compound  symmetry  system  method  remark  result  measured
1T-HfSe2  P-3m1  Mo substituting for Hf, 1 in 9  EV93  doubtful: the moment doesn't fit the electron count, so bands are partly filled on this k-mesh  net spin magnetic moment per cell 0.507 μ_B; largest atomic spin magnetic moment 0.509 μ_B  -
Ti5C4O (010)  #71  8.5 Å thick film  BEEF-vdW  -  electron work function 3.8 eV  -
B5N4P (100)  #82  9.0 Å thick film  HSE06  -  surface energy γ 3.1 J/m2  -
Ca4Ga2N (101)  #141  9.3 Å thick film  r2SCAN  -  surface energy γ 0.8 J/m2  -
Ge5Si2  #8  neutral vacant silicon site (site 2 of 4), Ge-rich limit, 42-atom supercell  SevenNet-l3i5 (machine-learned potential)  -  energy of formation 1.5 eV  -
RuAl2  #139  bismuth substitutional on aluminum, 1 in every 18 substituted  PBEsol  doubtful: the moment doesn't fit the electron count, so bands are partly filled on this k-mesh  calculated HOMO-LUMO gap 0.000 eV  -
MgCdZn4Te6  P1  neutral Zn vacancy (site 4 of 4), 36-atom cell, from the pure elements  PBEsol  -  energy of formation 2.4 eV  -
Heusler TiCu2Al  -  iron substitutional on titanium, 1 in every 8 substituted  r2SCAN  -  cell length a 5.967 angstrom; avg. dopant–NN distance (8 neighbors) 2.531 angstrom; lattice volume change on a per-atom basis -0.695 %  -
TaGaOCl4  #5  2D sheet, 3L  r2SCAN+rVV10  -  valence band maximum below the vacuum level 7.2 eV  -
DyAgSb2  P4/nmm  -  TASK  -  net spin moment 1.2 Bohr magnetons per atom  saturation moment per atom 2.525 μB (in a saturating field, in the basal plane, 2 K, magnetisation)
CaAg2Cu9  #12  neutral vacant copper site (site 3 of 3), 36-atom supercell, referenced to the pure elements  PBEsol  -  energy of formation 1.2 eV  -
MgAgSn  I4/mmm  Pd substituting for Ag, 1 in 10  r2SCAN  -  D(E) averaged from about 0.4 eV below to about 0.4 eV above EF 0.329 states/eV per atom  -
Cd3ZnSe2Te2  Amm2  neutral Se vacancy (next to 2 Cd and 2 Zn), 32-atom cell  DD-r2SCANH  -  calculated widest DOS gap near the Fermi level EF 1.977 eV; calculated HOMO-LUMO gap 1.977 eV  -
ordered Sn0.25Ge0.75  #5  neutral vacant germanium site (site 5 of 5), Sn-rich limit, 36-atom supercell  mBEEF  doubtful: it includes the strain energy of another functional's geometry  energy of formation 2.4 eV  -
MgTi2Nb  #123  -  r2SCAN  -  average volume per atom 19 Å³ per atom  -
ordered Ga0.875Al0.125Se0.875S0.125  #156  silicon substitutional on gallium (site 4 of 7), 1 in every 21 substituted  r2SCAN+D3(BJ)  -  cell length a 3.729 angstrom; unit cell dimension c 31.99 angstrom; avg. dopant–NN distance (4 neighbors) 2.369 angstrom; lattice volume change on a per-atom basis -0.517 %  -